DFT results

* ordered Mg₀.₅Cd₀.₅S (P4̄m2): HISS calculated smallest direct gap 3.498 eV
* cubic barium difluoride(110) surface (Fm3̄m), 4.3 Å film: r2SCAN+rVV10 calculated smallest direct gap 6.637 eV; vs lab value: bulk BaF2 (Fm-3m): smallest direct gap = 11.0 eV (far-UV reflectance)
* NaCaP (F-43m), (110) surface, 9.5 Å film: r²SCAN calculated smallest direct gap 1.886 eV
* HfSnO4 (P2/c): HSE calculated smallest direct gap 5.307 eV
* K₃H₂F(100) surface (Immm), 9.7 Å film: HSE calculated smallest direct gap 3.789 eV
* Pb₂O₃ (dilead trioxide) (Pnma), (001)-oriented surface, 5.9 Å film: WC calculated smallest direct gap 1.526 eV
* Al₂Mg₂Se₅ (P3̄m1): GGA-PBEsol calculated smallest direct gap 1.207 eV
* Mg2Zn3S4Se (Cm), (010) surface, 7.8 Å film: r²SCAN calculated smallest direct gap 3.254 eV